crystal, symmetry, case, functional, result, experimental value
rutile GeO2, -, under 10 GPa, GGA-PBEsol, wavenumber of the lowest-lying optical phonon at the Brillouin zone centre (negative if imaginary) 130.8 1/cm; ⟨ε∞⟩ 4.215; mean long-wavelength refractive index 2.053; double refraction (ne − no) 0.075, "GeO2 (P42/mnm) at ambient pressure: electronic permittivity = 4.1 (in the basal plane); GeO2 (hexagonal, P3121) at ambient pressure: size of the birefringence = 0.04; GeO2 (tetragonal, rutile, P42/mnm) at ambient pressure: refractive index = 2.05"
CuAl4, R-3m, -, EAM (force field), wavenumber of the lowest-lying optical phonon at the Brillouin zone centre (negative if imaginary) 72.26 1/cm, -
tetragonal RuNiAl2, P4/mmm, under biaxial strain of +1.6% in the (001) plane, GGA-PBEsol, wavenumber of the lowest-lying optical phonon at the Brillouin zone centre (negative if imaginary) 161.2 1/cm, -
AlSb, F-43m, -1.6% uniaxial strain along [110], GGA-PBE, wavenumber of the lowest-lying optical phonon at the Brillouin zone centre (negative if imaginary) 305.6 1/cm, -
monoclinic SiPSe3, P21/c, -, PET-OMAD-S (machine-learned potential), wavenumber of the lowest-lying optical phonon at the Brillouin zone centre (negative if imaginary) 45.72 1/cm, -
TeCrO6, Pm, -, PET-OMAD-S+D3(BJ) (machine-learned potential), wavenumber of the lowest-lying optical phonon at the Brillouin zone centre (negative if imaginary) 69.59 1/cm, -
C, Fd-3m, -1% biaxial strain in the (001) plane, CHGNet 0.3.0 (machine-learned potential), wavenumber of the lowest-lying optical phonon at the Brillouin zone centre (negative if imaginary) 1017 1/cm, -
cubic Au3In, Pm-3m, -, LDA, wavenumber of the lowest-lying optical phonon at the Brillouin zone centre (negative if imaginary) 56.27 1/cm, -